HSE predicts that a configurationally random alloy of Cu2ZnSi0.75Ge0.25Te4 [I-42m] has a computed E_gap with SO coupling of 0.64 eV, a computed smallest direct band-gap energy E_g,dir of 0.93 eV and a computed bandgap bowing coefficient b of 0.38 eV.
HSE predicts that a configurationally random alloy of LuP0.5V0.5O4 [I41/amd] has a computed E_gap with SO coupling of 4.77 eV and a computed bandgap bowing coefficient b of 5.94 eV.
Experiment gives GdTe (Fm-3m) a band gap of 0 eV (cubic, metallic, no gap). r2SCAN+rVV10 predicts that NaCl-type GdTe has a computed E_gap with SO coupling of 0.00 eV.
HSE predicts that a configurationally random alloy of GaSe0.75Te0.25 [P63/mmc] has a computed E_gap with SO coupling of 1.63 eV, a computed smallest direct band-gap energy E_g,dir of 1.70 eV and a computed bandgap bowing coefficient b of 0.06 eV.
Measurements on Cu2HgSnS4 (I-42m) find a band gap of 0.83 eV (powder, UV/Vis/NIR diffuse reflectance). r²SCAN gives stannite Cu2HgSnS4 a computed E_gap with SO coupling of 0.00 eV.
HSE predicts that a random alloy of AgGaTe1.8S0.2 [I-42d] has a computed E_gap with SO coupling of 1.10 eV, a computed bandgap bowing coefficient b of 1.16 eV and a bowing parameter b (with SOC) of 1.08 eV.
HSE gives a configurationally random alloy of As2S2.25O0.75 [P21/c] (remark: The cell didn't keep the structure that is given, since its atoms lie 0.36 Å (rms) from their sites, so its values are those of a distorted form) a computed E_gap with SO coupling of 2.99 eV.
HSE predicts that a random alloy of Ag0.25Cu1.75CdGeS4 [Pmn21] has a computed E_gap with SO coupling of 1.64 eV and a computed bandgap bowing coefficient b of 0.37 eV.
HSE predicts that a configurationally random alloy of In1.5Al2.5C3 [R-3m] has a computed E_gap with SO coupling of 1.74 eV and a computed smallest direct band-gap energy E_g,dir of 1.92 eV.
HSE predicts that a configurationally random alloy of Cu2ZnSn0.25Ge0.75S4 [I-4] has a computed E_gap with SO coupling of 1.71 eV and a computed bandgap bowing coefficient b of 0.21 eV.
HSE gives a configurationally random alloy of Ca0.509Pb0.491S [Fm-3m] a computed E_gap with SO coupling of 1.90 eV.
HSE gives a random alloy of Pb0.622Mg0.378Se [Fm-3m] a computed E_gap with SO coupling of 1.24 eV.